First-principles data

At the r²SCAN+D3(BJ)-ATM level, the (10-10) surface plane of TiCu2 (P6/mmm) (10.9 Å slab) shows a surface formation energy of 2.59 J/m^2.
At the DFT-HSE06 level, the (101) surface of Cu2ZnI4 (I-42m) (5.3 Å film) shows a computed band gap of 3.73 eV. Measurements on Cu2ZnI4 (I-42m) find a band gap of 3.1 eV (film, optical absorption).
According to DFT-r2SCAN, a substitutional mercury impurity at the zinc site (next to 4 Hf, 4 Y and 3 Zn) in Y2Hf3Zn2 (R3m) (1 of 8 replaced) has a DOS near EF (about ±0.4 eV) of 0.662 states/eV per atom.
According to BEEF-vdW, the (11-20) surface of ZrNbCAs (P-3m1) (8.4 Å film) (remark: doubtful: the differences between the cells may be largely numerical noise or rounding) has a workfunction of 4.18 eV.
At the DFT-r2SCAN level, the (11-20) surface plane of Hf4BiAsP2 (P-6m2) (3.7 Å slab) shows an avg. NN distance rNN of 2.589 angstrom, a slab thickness d between the centres of the outermost atoms of 3.717 angstrom and a minimum distance between any two atoms of 2.518 angstrom.
According to r²SCAN+D4, In2SeS (Pmn2_1) (remark: doubtful: it relaxed to a cell whose proportions differ from the given one's by over 8%) has a hole eff. mass (directional harmonic avg.) of 0.434 m0.
At the DFT (LDA) level, a neutral aluminum-site vacancy in Al2AsSb (R-3m) (relative to the pure elements, supercell of 28 atoms) (remark: doubtful: it includes the strain energy of another functional's geometry) shows a formation enthalpy of 0.75 eV.
At the DFT-PBEsol level, a neutral indium-on-aluminum antisite defect (site 2 of 2) in InGaAlP3 (Pm) (relative to the pure elements, supercell of 24 atoms) shows a formation enthalpy of 0.76 eV.
According to vdW-DF3-opt2, SrPd2Bi2 (P-1) has a DOS near EF (about ±0.4 eV) of 0.469 states/eV per atom.
At the SCAN0 level, a neutral cadmium-site vacancy (site 1 of 3) in Cd5Se3Te2 (I-4m2) (simulation box of 30 atoms) shows a computed largest energy gap near the Fermi level of 2.273 eV and a computed energy gap between occupied and unoccupied states of 2.273 eV. Measurements on CdSe0.6Te0.4 (hexagonal, P63mc) find a band gap of 1.55 eV (film, optical absorption).
According to optB88-vdW, a neutral molybdenum-on-selenium antisite defect (next to 2 Mo and 1 Nb) in NbMoS2Se2 (P-1) (relative to the pure elements, supercell of 24 atoms) (remark: doubtful: it includes the strain energy of another functional's geometry) has a formation enthalpy of 3.52 eV.
At the DFT-PBEsol level, the (100) surface of MgRu2Sn2 (P4/mbm) (11.2 Å film) shows a DOS near EF (about ±0.2 eV) of 0.761 states/eV per atom.
According to DFT-HSE06, a film, in (110) orientation, of Na2LiCoH6 (thickness t ≈ 7 Å) has a VBM depth below vacuum of 6.14 eV.
At the vdW-DF2 level, the (001) surface plane of Pt5PdCu6 (P2/m) (6.5 Å slab) shows a DOS near EF (about ±0.2 eV) of 0.903 states/eV per atom.
According to SevenNet-0+D3(BJ) (machine-learned potential), cation-ordered rock-salt lithium orthoniobate has an E_f of -2.47 eV atom⁻¹.
At the DFT-HSE06 level, the (100) surface of Ti2C (Pnma) (19.8 Å film) (remark: doubtful: it includes the strain energy of another functional's geometry) shows a surface formation energy of 2.88 J/m^2.
At the DFT-HSE06 level, a substitutional bismuth impurity at the germanium site in La3Al4Ge2 (C2/m) (1 of 6 replaced) shows a DOS near EF (about ±0.4 eV) of 0.260 states/eV per atom.
At the DFT-PBEsol level, the (100) surface of Ba2HgSb2 (Cmc21) (9.7 Å film) shows a VBM depth below vacuum of 3.70 eV.
According to DFT-HSE06, O substituting for N in Ti2InN (R3m) (1 in 7) has an energy of substitution of -0.85 eV.
According to DFT-PBEsol, Zn substituting for Al (site 1 of 3) in PtCuAl6 (Pmmm) (1 in 24) (remark: doubtful) has an energy of substitution of 0.28 eV.
At the DFT-HSE06 level, a neutral niobium-on-selenium antisite defect (site 2 of 3) in a sheet of Nb2Mo3S7Se3 (relative to the pure elements, supercell of 30 atoms) (remark: doubtful: it includes the strain energy of another functional's geometry) shows a formation enthalpy of 3.14 eV.
At the DFT-PBEsol level, a neutral bromine-site vacancy (site 6 of 6) in RbAg3Br6 (P1) (simulation box of 30 atoms) shows an avg. 1NN radial relaxation around the defect (+ outward, − inward) of -0.006 angstrom and a largest displacement magnitude among host-lattice atoms of 2.340 angstrom.
According to TM, a substitutional chlorine impurity at the iodine site in ZrIBr2 (Ama2) (1 of 8 replaced) (remark: doubtful: the cells may differ in a second way, such as a distortion that only some of them made, so their differences needn't come from the stated change) has a DOS near EF (about ±0.4 eV) of 0.463 states/eV per atom.
According to DFT-r2SCAN, Ba4MgAgSn4 (Cm) has a DOS near EF (about ±0.4 eV) of 0.432 states/eV per atom.